Computed values

[HISS+SOC] Li2Hg2PSb in R3m, -1% uniaxial strain along [1-100]: cell volume per atom = 21.3 A^3/atom
[AM05] AlB₂N₃ in P3m1, no. 156, external pressure of 4.5 GPa: cell volume per atom = 7.2 A^3/atom
[DFT-PBEsol] ZrVAl2 in I4/mmm: cell volume per atom = 16.4 A^3/atom
[WC] LaAsO₄ (lanthanum orthoarsenate) in I4₁/amd, no. 141: cell volume per atom = 15.1 A^3/atom
[vdW-DF2] LaAl₃ (lanthanum trialuminide) in Pmmn, no. 59: cell volume per atom = 23.5 A^3/atom
[HSE06+D3(BJ)] WSCl₄ (tungsten sulfide tetrachloride) in P1̄, no. 2, external pressure of 0.5 GPa: cell volume per atom = 24.2 A^3/atom [experiment: WSCl4 (P-1) at ambient pressure: volume 26.27 Å³/atom (diffraction)]
[DFT (LDA)] BeSe in P63/mmc: cell volume per atom = 14.1 A^3/atom
[DFT-HSE06] Sc2C in P-3m1, +1% biaxial strain in the (0001) plane: cell volume per atom = 18.3 A^3/atom
[BEEF-vdW] NiAs-type AlAs in P63/mmc, +1% uniaxial strain along [0001]: cell volume per atom = 18.7 A^3/atom [experiment: unstrained AlAs (F-43m): volume 22.67 Å³/atom (diffraction)]
[DFT-PBEsol] SrTiF₅ in C2/c, no. 15, external pressure of 3 GPa: cell volume per atom = 15.0 A^3/atom
[PET-OMat-S (machine-learned potential)] Zn₄Ag₃ in I4/mmm, no. 139: cell volume per atom = 16.1 A^3/atom
[PET-OMAD-S (machine-learned potential)] TaPt₄ in I4/m, no. 87: cell volume per atom = 15.3 A^3/atom
[DFT-r2SCAN] L21 MnPd₂In, external pressure of 2.5 GPa: cell volume per atom = 15.9 A^3/atom
[PET-OMAD-S (machine-learned potential)] InBNP in P3m1, no. 156, external pressure of 10 GPa: cell volume per atom = 12.9 A^3/atom
[DFT (LDA)] alpha-copper indium selenide: cell volume per atom = 23.3 A^3/atom [experiment: volume 24.29 Å³/atom (diffraction)]
[PET-OMat-S (machine-learned potential)] Ti₃IrGa₅ in P6̄2m, no. 189: cell volume per atom = 16.1 A^3/atom